formula, space group, case, theory, calculated band gap [eV], expt.
(11-20)-oriented MgZn2O3 surface, No. 156, 4.9-Å-thick slab, PBE, 1.92, "MgZn2O3 (alloy, P63mc): band gap = 3.99 eV (film, optical transmission)"